Computed values

Ge1 O4 Sn3, 2D form / PBEsol / CBM depth below vacuum 2.90 eV
Cr1 Te4 V1 in P2/m, No. 10, shear strain of +1.8% between the [010] and [001] directions / vdW-DF-cx / electronic DOS in a window of about ±0.2 eV centered on the Fermi energy 0.751 states/eV per atom / spin polarisation of the electronic states near the Fermi level 68.47 % / largest atomic spin magnetic moment 2.732 μ_B / E_strained − E_unstrained 0.635 meV/atom / stress in shear 0.438 GPa
TiRuO4 in Cmmm, +3% biaxial strain in the (100) plane, other dimensions held / PBE (remark: doubtful) / E_strained − E_unstrained 32.46 meV/atom
breathing pyrochlore CuGaCr4S8, under uniaxial strain of +1% in the [111] direction / PBE / length of lattice vector a 9.989 Å / density ρ 3.983 g/cm3 / average nearest-neighbor distance 2.337 Å / shortest center-to-vertex distance in the Cr coordination polyhedron 2.372 Å / longest Cr bond length in the first coordination shell 2.446 Å [experiment: unstrained CuGaCr4S8 (A-site-ordered spinel (breathing pyrochlore), F-43m): a = 9.92 Å (300 K, synchrotron powder XRD)]